Calculated properties

We ran GFN1-xTB (tight binding) on GeSi4C5 (space group #8) (at 4 GPa) and found that its volume is 11.2 Å³ per atom.
When magnesium cadmium fluoride (Mg3CdF8) (space group #12) is calculated with PBEsol, the volume is 12.0 Å³ per atom.
In the lab, unstrained TiN (Fm-3m) shows a volume of 9.51 Å³/atom (diffraction). When rock-salt TiN (space group Fm-3m) (+1.5% biaxial strain in the (110) plane) is calculated with PBE, the volume is 9.8 Å³ per atom.
When gallium aluminum nitride (Ga3AlN4) (space group #156) is calculated with r2SCAN, the volume is 11.2 Å³ per atom.
We ran PET-OMat-S (machine-learned potential) on Ni2Pt2SiGe3 (space group #6) (+3.6% uniaxial strain along [010]) and found that its volume is 15.2 Å³ per atom.
We ran PET-OMAD-S (machine-learned potential) on potassium tantalum niobium oxide (K2TaNbO6) (space group #160) and found that its volume is 12.7 Å³ per atom.
We ran r2SCAN on MgIn2GeO6 (space group P-6m2) and found that its volume is 11.8 Å³ per atom.
When Hg2STe (space group P3m1) is calculated with PBE, the volume is 31.9 Å³ per atom.